Calculated properties

HISS predicts that the AlIn2Sc5 (100) surface in I4/mmm, No. 139 (t_film = 8.9 Å) has a density of states within about 0.2 eV of the Fermi energy of 0.774 states/eV per atom.
HSE06 gives Br2Cl2Fr3K in Cmmm, No. 65 a theoretical electronic band gap of 5.11 eV.
PBEsol gives Lu2MoO6 in I-42m a Voigt–Reuss–Hill shear modulus of 45.98 GPa, an aggregate Young's modulus Y (VRH) of 124.5 GPa, a single-crystal elastic constant C11 of 177.3 GPa, a single-crystal elastic constant C12 of 125.4 GPa and a single-crystal elastic constant C13 of 110.4 GPa.
r²SCAN predicts that CaHSbZn in R3m, No. 160 has a ΔHf of -0.63 eV per atom.
PET-OMat-S (machine-learned potential) gives CoMn5 in P-62m, No. 189 a ΔHf of -0.04 eV per atom.
PBEsol gives Ag2CaS2 in P-3m1, No. 164 a cell volume per atom of 19.8 Å³/atom.
r²SCAN gives a Sc-for-Sr substitution (ScSr) (4-fold site) in ordered Sr4.5Ca0.5Si3 in C2/m, No. 12 (sublattice concentration 1/18) a substitution energy of 0.15 eV.
PBEsol predicts that AgCuSe2SiTe2Zn in C2, No. 5 has an enthalpy of mixing ΔH_mix from the Fmm2 end members Cu2ZnSiSe2Te2 and Ag2ZnSiSe2Te2 of 3.472 meV/atom.
r²SCAN gives the CHf2Sb (11-20) surface in R-3m, No. 166 (t_film = 10.1 Å) a theoretical electronic band gap of 0.00 eV.
optB88-vdW predicts that a Na-for-Sr substitution (NaSr) in Al3SnSr2 in R-3m, No. 166 (sublattice concentration 1/8) (remark: doubtful: it includes the strain energy of another functional's geometry) has a substitution energy of 1.10 eV.
HSE06 gives rutile-type silicon dioxide a lattice parameter a of 4.180 Å and a cell parameter along the c axis of 2.662 Å. In the lab, it shows a = 4.179, c = 2.665 Å (powder).
r²SCAN+rVV10 predicts that zirconium triselenide in P21/m, No. 11 has a theoretical largest energy gap near the Fermi level of 0.613 eV and a theoretical energy of the lowest unoccupied state relative to the highest occupied state of 0.613 eV. As measured, it has an optical gap of 1.25 eV (ZrSe3 type).
r²SCAN+D3(BJ) predicts that a sheet of InGaSTe in R3m (2 layers) has an energy of cleavage of 0.30 J/m2.
PBEsol gives RbK2Cl3 in Immm a static dielectric constant ε0 of 5.4.
MS-B86bl gives Ir2NiZr in P4/mmm, No. 123 a density of states within about 0.4 eV of the Fermi energy of 0.751 states/eV per atom.
r²SCAN+rVV10+SOC gives a Pb-for-Nb substitution (PbNb) in Nb3Te4 in P63/m, No. 176 (sublattice concentration 1/12) a density of states within about 0.4 eV of the Fermi energy of 0.420 states/eV per atom.